Simulation summary

formula	space group	system	theory	remark	result	experiment
trigonal YRhMoO6 (yttrium rhodium molybdenum oxide)	P-31c, No. 163	-	r²SCAN	-	atomic volume 12.4 Å³ per atom	-
tetragonal Ni2MnGa intermetallic	I4/mmm, No. 139	(213) surface plane	r²SCAN	-	surface energy γ 1.92 J/m²	-
hexagonal TlBi2 intermetallic	P6/mmm, No. 191	(21-31) surface plane	r2SCAN+rVV10	-	surface energy γ 0.46 J/m²	-
delafossite AlCuO2	R-3m, No. 166	-	r2SCANh	-	formation energy -2.33 eV/atom	-
triclinic BaSe3S4	P-1, No. 2	-	r2SCAN+rVV10	-	shear modulus of elasticity 11 GPa; elastic modulus 29 GPa	-
SrZnO2	I-42d	-	HSE	-	theoretical electronic band gap 3.59 eV	SrZnO2 (Pnma): band gap = 3.95 eV (nanostructure, optical absorption edge)
triclinic NaSi6N4	P1, No. 1	-	r²SCAN	-	shear modulus of elasticity 93 GPa; elastic modulus 230 GPa	-
hexagonal ZnS	-	Ag-for-Zn substitution	the study of a defect (r2SCAN, against HSE06's band edges, with one trapped carrier's self-interaction removed)	-	formation energy of the defect with the Fermi level at mid-gap, under growth conditions that favour it 0.17 eV	-
trigonal In2MoO6 (indium molybdenum oxide)	P321, No. 150	-	HSE	-	theoretical smallest direct gap 3.39 eV	-
rhombohedral TlNb2S4 (thallium niobium sulfide)	R-3m, No. 166	-	r2SCAN+rVV10	-	formation energy -1.11 eV/atom	-
monoclinic V7S8 (vanadium sulfide)	C2/m, No. 12	(11-1) surface plane	r²SCAN	on the V side of (11−1), next to V	activation barrier Ea for dissociative adsorption of N2(g) calculated with the r2SCAN functional 1.22 eV; kinetic barrier to dissociation of surface-bound N2 with the r2SCAN meta-GGA 2.45 eV; transition-state (TS) energy for N2 splitting at the r2SCAN level 1.220 eV; r2SCAN final-state (FS) energy of N2 split into neighbouring adsorbates 0.05 eV	-
Al23VTe13S23	P1	(100) surface	r²SCAN	-	surface energy γ 0.52 J/m²	-
rock-salt PrN	Fm-3m	-	r²SCAN	-	formation energy -1.50 eV/atom	formation enthalpy = -321.3 kJ/mol (powder, 298 K, oxide melt solution calorimetry)
SnWO4	P213	(211) surface	r²SCAN	-	surface energy γ 0.30 J/m²	-
Ba3Ge4Se	I4/mcm	-	HSE	-	theoretical smallest direct gap 0.90 eV; theoretical band gap including spin-orbit coupling 0.91 eV	-
orthorhombic IrSnAs (iridium tin arsenide)	Pmn2_1, No. 31	-	r2SCAN+rVV10	-	atomic volume 19.1 Å³ per atom	-
Sc4Ti3ReN8	R-3m	(01-12) surface	r²SCAN	-	surface energy γ 1.39 J/m²	-
trigonal Al4Mg3As6S8Cl2	P-3m1, No. 164	-	r2SCAN+rVV10	-	theoretical electronic band gap 1.76 eV	-
tetragonal ScPd5Sn intermetallic	P4/mmm, No. 123	(112) surface plane	r²SCAN	-	work function φ 4.58 eV	-
tetragonal Sc4ZrN5 (scandium zirconium nitride)	I4/m, No. 87	(001) surface plane	r²SCAN	-	work function φ 2.35 eV	-
rhombohedral AlCuP2Se6	R3, No. 146	-	r²SCAN	-	formation energy -0.37 eV/atom	-
monoclinic PaRhIr2Au2 intermetallic	C2/m, No. 12	-	LDA	-	bulk modulus 241 GPa	-
CsNd12Co12Si12	Cmmm	-	r2SCAN+rVV10	-	bulk modulus 28 GPa	-
hexagonal LiMg2Ni3 intermetallic	P6_3/mmc, No. 194	-	a learned potential, on a structure that the potential relaxed and DFT didn't	-	equilibrium volume V0 from ML force field relaxation only (no DFT relaxation) 13.43 Å³ per atom; formation energy from a machine-learning potential on its own relaxed structure without DFT relaxation -0.115 eV/atom; energy relative to competing phases from a machine-learning potential, on a geometry optimized with the potential but not with DFT 32 meV per atom	-